formula	symmetry	system	method	remark	result	experiment
monoclinic InNF	C2/m	-	rVV10	doubtful	conduction-band effective mass 0.65 m_e	-
orthorhombic potassium sodium niobium selenide KNaNb₂Se₆	Pmm2	-	AM05	doubtful: it includes the strain energy of another functional's geometry	ΔHf -0.70 eV per atom	-
Pt5InGe	P4/mmm	-	hybrid DFT (HSE06)	-	ΔHf -0.57 eV per atom	-
tetragonal platinum palladium arsenide PtPd₅As	P4/mmm	(001) biaxial strain, ε = +1.5%	DFT (r2SCAN)	-	electronic density of states near the Fermi level (within about 0.2 eV) 0.634 states/eV per atom; strain energy per atom 4.396 meV per atom; mean in-plane normal stress in the tension-positive convention 2.949 GPa	-
orthorhombic YHfPt₆ intermetallic	Cmmm	ordered P4/mmm structure	DFT (r2SCAN)	-	volume per atom 16.6 Å³ per atom	-
trigonal vanadium iridium nickel silicide V₂IrNi₂Si₄	P3m1	-	SevenNet-l3i5 (machine-learned potential)	-	volume per atom 14.2 Å³ per atom	-
BiAlO3	R3m	-	HSE06+BSE	-	median ħω of optical transitions 6.666 eV	-
tetragonal FePt₃Ni₁₂ intermetallic	P4/mmm	at p = 4 GPa	DFT (r2SCAN)	-	ΔV/V0 -1.709 %	-
monoclinic lanthanum indium copper telluride LaInCu₂Te₄	P2/m	in the unit cell of YInCu₂Te₄	DFT (r2SCAN)	-	median ħω of optical transitions 3.058 eV	-
FeSi	P63/mmc	started as wurtzite	hybrid DFT (HSE06)	-	maximum site-projected spin moment 2.477 μ_B	-
orthorhombic TiGeO₄	Cmmm	in the unit cell of SnGeO₄	DFT (PBEsol)	-	Debye temperature ΘD from the average sound velocity 694.0 K	-
tetragonal yttrium aluminum tantalum oxide YAlTa₂O₈	I4̄	-	B3LYP	-	calculated min. direct gap 5.315 eV	-
tetragonal Mg₄FeSTe₄	I4̄	-	DFT (PBEsol)	-	electronic density of states near the Fermi level (within about 0.2 eV) 0.511 states/eV per atom; spin polarization P close to the Fermi level -100 %; maximum site-projected spin moment 3.181 μ_B	-
NbCu6Al5	Cmmm	-	SG4	-	electronic density of states near the Fermi level (within about 0.4 eV) 0.397 states/eV per atom	-
MnTiCl6	R-3	+3.38% shear strain between [11-20] and [0001]	DFT (r2SCAN)	-	magnetic moment per atom 0.62 Bohr magnetons per atom	-
B6As5Sb	Cm	-	DFT (LDA)	doubtful: it includes the strain energy of another functional's geometry	ΔHf 0.07 eV per atom	-
trigonal potassium lithium vanadium fluoride KLiVF₆	P312	-	OFR2	doubtful: it includes the strain energy of another functional's geometry	ΔHf -2.86 eV per atom	-
rock salt HfN	Fm3̄m	-	DFT (PBEsol)	-	volume per atom 11.4 Å³ per atom	volume = 11.53 Å³/atom (diffraction)
trigonal Na₃Ag₃Zn₂NiO₆	P31m	-	hybrid DFT (HSE06)	-	calculated electronic band gap 0.00 eV	-
hexagonal ordered W₀.₈Mo₀.₂N	P6̄m2	-	DFT (PBEsol)	-	volume per atom 10.1 Å³ per atom	-
orthorhombic tungsten arsenide WAs	Cmcm	(001) biaxial strain, ε = -3%	DFT (r2SCAN)	-	lattice parameter a 3.167 angstrom; b 8.743 angstrom; lattice parameter c 13.43 angstrom; D_calc 13.87 g/cm^3; mean NN distance 2.510 angstrom; minimum first-shell coordination distance d_min of As 2.452 angstrom	-
chlorothiazide (C₇H₆ClN₃O₄S₂)	P1	-	DD-r2SCANH	-	calculated min. direct gap 6.260 eV	-
orthorhombic iron zinc silicide Fe₅Zn₂Si	Cmmm	-	PET-OMat-S (machine-learned potential)	not the ground state	incompressibility 144 GPa	-
orthorhombic Sc₈C₄S₂TeSe	Imm2	-	DFT (PBEsol)	-	calculated electronic band gap 0.00 eV	-
tetragonal vanadium manganese silicide VMn₂Si	P4/mmm	(001) biaxial strain, ε = +3%	PBEsol+SOC	-	electronic density of states near the Fermi level (within about 0.2 eV) 0.753 states/eV per atom; maximum site-projected spin moment 0.600 μ_B; largest magnitude of the atomic orbital moment μL 0.011 μ_B	-
tetragonal tungsten iron gold nitride WFe₂AuN	P4/mmm	-	hybrid DFT (HSE06)	not the ground state	calculated electronic band gap 0.00 eV	-
PbZnSe2	P4/mmm	on the lattice of PbCdSe2	M06-SX	-	calculated electronic band gap 0.00 eV	-
Sc8AsP5Te2	Immm	-	SevenNet-l3i5 (machine-learned potential)	without LO-TO splitting	highest optical phonon frequency at Γ 316 cm^-1	-
orthorhombic RbAu₂PSe₄	I222	(001) biaxial strain, ε = +0.75%	DFT (r2SCAN)	-	conduction-band effective mass 0.79 m_e	-
monoclinic Mo₅Ag₃ intermetallic	C2/m	-	WC	-	volume per atom 16.0 Å³ per atom	-
hexagonal Cs₂NaBi intermetallic	P6₃/mmc	-	DFT (r2SCAN)	-	incompressibility 11 GPa	-
SbSe2	C2/m	+3% biaxial strain in the (001) plane	r2SCAN50	-	calculated min. direct gap 3.545 eV	-